| crystal | space group | case | method | remark | result | experiment |
|---|---|---|---|---|---|---|
| InMg2SbO6 | #146 | bismuth at the antimony position (Bi_Sb), 25% Bi doping | DD-PBE0 | - | calculated largest energy gap near the Fermi level 4.465 eV; calculated energy gap between occupied and unoccupied states 4.465 eV | - |
| MgAg2InF7 | Imma | Hg substituting for In, 1 in 4 | r2SCANh | - | calculated largest energy gap near the Fermi level 1.998 eV; calculated energy gap between occupied and unoccupied states 0.726 eV; total magnetic moment per cell 1 μB; highest spin moment of any atom 0.564 μB | - |
| BiTl2NaI6 | #146 | - | HSE06 | - | calculated largest energy gap near the Fermi level 3.074 eV; calculated energy gap between occupied and unoccupied states 3.074 eV | - |
| ordered RbSr0.5Ca0.5As | #115 | - | LDA | - | calculated largest energy gap near the Fermi level 0.873 eV; calculated energy gap between occupied and unoccupied states 0.873 eV | - |
| AgKO2 | #47 | neutral oxygen monovacancy (V_O), periodic cell with 32 atoms | HSE06 | - | calculated largest energy gap near the Fermi level 1.342 eV; calculated energy gap between occupied and unoccupied states 1.342 eV | - |
| Cd5HgS2Te4 | P3m1 | Bi substituting for Te (site 4 of 4), 1 in 12 | PBE0 | - | calculated largest energy gap near the Fermi level 0.312 eV; calculated energy gap between occupied and unoccupied states 0.000 eV | - |
| YBa3Sb3 | #15 | neutral antimony monovacancy (V_Sb) (next to 6 Ba and 1 Y), periodic cell with 28 atoms | PBEsol | - | calculated largest energy gap near the Fermi level 0.227 eV; calculated energy gap between occupied and unoccupied states 0.000 eV | - |
| ordered Sn0.5Ge0.5Te | - | sulfur at the tellurium position (S_Te) (5-fold site) in a sheet, 1 out of 18 | HSEsol | - | calculated largest energy gap near the Fermi level 1.332 eV; calculated energy gap between occupied and unoccupied states 1.332 eV | - |
| ordered W0.4Mo0.6S1.8Se0.2 | - | two-dimensional (2D) nanosheet | HSE06 | - | calculated largest energy gap near the Fermi level 2.212 eV; calculated energy gap between occupied and unoccupied states 2.212 eV | - |
| Pb2AuI7 | P-1 | neutral I interstitial, 30-atom cell | HSE06 | doubtful | calculated largest energy gap near the Fermi level 0.674 eV | - |
| MgCd4Zn3O8 | P3m1 | neutral Zn-on-Cd antisite (site 2 of 4), 48-atom cell | r2SCAN+D3(BJ) | - | calculated largest energy gap near the Fermi level 0.334 eV; calculated energy gap between occupied and unoccupied states 0.334 eV | - |
| LiNbO3-type magnesium titanate | - | - | B3PW91 | - | calculated largest energy gap near the Fermi level 5.287 eV; calculated energy gap between occupied and unoccupied states 5.287 eV | MgTiO3 (R-3): band gap = 3.7 eV (298 K) |
| Ga3AlAs4 | P3m1 | neutral Al-on-Ga antisite (site 3 of 6), 48-atom cell | r2SCAN | - | calculated largest energy gap near the Fermi level 1.139 eV; calculated energy gap between occupied and unoccupied states 1.139 eV | Ga0.75Al0.25As (alloy, F-43m): band gap = 1.81 eV (film, 300 K, direct, reflectivity) |
| silica | #182 | - | r2SCAN | - | calculated largest energy gap near the Fermi level 6.173 eV; calculated energy gap between occupied and unoccupied states 6.173 eV | SiO2 (amorphous, fused silica): band gap = 9.0 eV (298 K) |
| cubic rubidium magnesium chloride | - | - | DD-RSH-CAM | - | calculated largest energy gap near the Fermi level 7.776 eV; calculated energy gap between occupied and unoccupied states 7.776 eV | - |
| zinc telluride | #216 | chlorine at the tellurium position (Cl_Te), 12.5% Cl doping | r2SCAN | - | calculated largest energy gap near the Fermi level 0.971 eV; calculated energy gap between occupied and unoccupied states 0.000 eV | undoped ZnTe (sphalerite, F-43m): band gap = 2.2 eV |
| bismuth tantalate | #2 | yttrium at the tantalum position (Y_Ta) (site 1 of 2), 1 out of 4 | DD-RSH-CAM | - | calculated largest energy gap near the Fermi level 2.469 eV; calculated energy gap between occupied and unoccupied states 2.328 eV | undoped BiTaO4 (P-1): band gap = 2.77 eV (powder, UV-visible diffuse reflectance) |
| ordered HgSn0.5Ge0.5As2 | #82 | - | revM11 | doubtful | calculated largest energy gap near the Fermi level 1.175 eV; calculated energy gap between occupied and unoccupied states 1.175 eV | - |
| GaS | R-3m | Ti substituting for Ga, 1 in 14 | HSE06+D3(BJ) | doubtful | calculated largest energy gap near the Fermi level 1.890 eV | GaS (3-layer polytype, R-3m): band gap = 2.55 eV (film, room-temperature photoluminescence) |
| zinc metasilicate | #72 | antimony at the silicon position (Sb_Si), 1 out of 12 | r2SCAN | - | calculated largest energy gap near the Fermi level 2.360 eV; calculated energy gap between occupied and unoccupied states 1.204 eV | - |
| HgSr2P2 | #36 | - | PBEsol | - | calculated largest energy gap near the Fermi level 0.425 eV; calculated energy gap between occupied and unoccupied states 0.425 eV | - |
| NaSr2InBr6 | R3 | neutral Sr vacancy (site 1 of 2), 30-atom cell | HSE06 | - | calculated largest energy gap near the Fermi level 2.829 eV; calculated energy gap between occupied and unoccupied states 2.829 eV | - |
| cesium calcium bromide | #63 | - | HSE06 | - | calculated largest energy gap near the Fermi level 5.561 eV; calculated energy gap between occupied and unoccupied states 5.561 eV | - |
| Lu2Ge2O7 | C2/m | - | WC | - | calculated largest energy gap near the Fermi level 3.788 eV; calculated energy gap between occupied and unoccupied states 3.788 eV | - |
| NbBiBa2O6 | #15 | strontium at the barium position (Sr_Ba) (site 2 of 2), 1 out of 8 | HISS | - | calculated largest energy gap near the Fermi level 4.296 eV; calculated energy gap between occupied and unoccupied states 4.296 eV | NbBiBa2O6 (double perovskite, R-3): band gap = 2.8 eV (film, 300 K, UV-vis-NIR absorption) |
| Au2KPSe4 | #23 | - | evGW0@r2SCAN | - | calculated largest energy gap near the Fermi level 2.169 eV; calculated energy gap between occupied and unoccupied states 2.169 eV | - |
| zinc tungstate | #13 | titanium at the tungsten position (Ti_W), 1 out of 4 | HISS | doubtful: the cell isn't fully relaxed | calculated largest energy gap near the Fermi level 3.438 eV; calculated energy gap between occupied and unoccupied states 3.438 eV; total magnetic moment per cell 2 μB; highest spin moment of any atom 0.863 μB | - |
| antifluorite dicalcium stannide | - | silicon at the tin position (Si_Sn), 1 out of 8 | evGW0@r2SCAN | - | calculated largest energy gap near the Fermi level 0.886 eV; calculated energy gap between occupied and unoccupied states 0.886 eV | undoped Ca2Sn (PbCl2 type, Pnma): band gap = 0.9 eV |
| rutile tin dioxide | - | palladium at the tin position (Pd_Sn), 1 out of 8 | HSE06 | - | calculated largest energy gap near the Fermi level 2.807 eV; calculated energy gap between occupied and unoccupied states 2.807 eV | SnO2 (P42/mnm): band gap = 3.5 eV (n-type electrode) |
| AlSr2GeAs | #2 | tin at the germanium position (Sn_Ge), 1 out of 6 | HSE06 | - | calculated largest energy gap near the Fermi level 0.578 eV; calculated energy gap between occupied and unoccupied states 0.578 eV | - |
| ordered Ba0.25Sr0.75TiO3 | #123 | potassium at the strontium position (K_Sr) (site 1 of 2), 1 out of 6 | HSE06 | doubtful: the k-mesh, or the interpolation on it, may be too coarse | calculated largest energy gap near the Fermi level 3.208 eV | Ba0.25Sr0.75TiO3 (alloy, Pm-3m): band gap = 3.4 eV (film, UV-vis spectrophotometry) |
| CrBaSeO6 | #5 | neutral oxygen monovacancy (V_O) (site 3 of 3), periodic cell with 27 atoms | HSE06 | - | calculated largest energy gap near the Fermi level 2.166 eV; calculated energy gap between occupied and unoccupied states 2.166 eV; total magnetic moment per cell 4 μB; highest spin moment of any atom 2.024 μB | - |